Computed values

With PBE, we obtain for Zn₂ZrTiO₆ (R3̄, rhombohedral) (R-3 order with 100% unlike pairs) a volume of 11.4 Å³/atom. Calculations on TiIr2NbO8 (Cmmm) (at 12 GPa) with PBE yield a volume of 10.7 Å³/atom. Calculations on Zn₆SSe₂Te₃ (P3m1, trigonal) with PBEsol yield a volume of 24.5 Å³/atom. With PBEsol, we obtain for Zr₂AlN (P6₃/mmc, hexagonal) (+1.6% biaxial strain in the (0001) plane) a volume of 16.4 Å³/atom. Calculations on CuAlSiSe₄ (Aem2, orthorhombic) with PET-OMAD-S (machine-learned potential) yield a volume of 22.0 Å³/atom. With MACE-MPA-0 (machine-learned potential), we obtain for TiTaSi₄ (F222, orthorhombic) a volume of 14.4 Å³/atom. Calculations on fluorite HfO₂ with r²SCAN yield a volume of 10.6 Å³/atom. Experiment gives it a volume of 11.15 Å³/atom (diffraction). Calculations on AlGaB₂N₄ (Amm2, orthorhombic) (-2% uniaxial strain along [001]) with MACE-MPA-0 (machine-learned potential) yield a volume of 8.3 Å³/atom. Calculations on SnS2O6 (Pa-3) with PBE yield a volume of 14.8 Å³/atom. Calculations on SrCaRu₂O₆ (Imm2, orthorhombic) with SevenNet-l3i5 (machine-learned potential) yield a volume of 12.2 Å³/atom. With PBE+U, we obtain for Tl₂VO₃ (Pnma, orthorhombic) a volume of 20.9 Å³/atom. With PBEsol, we obtain for In₃O₄Br (P4/mmm, tetragonal) (at 8 GPa) a volume of 14.1 Å³/atom.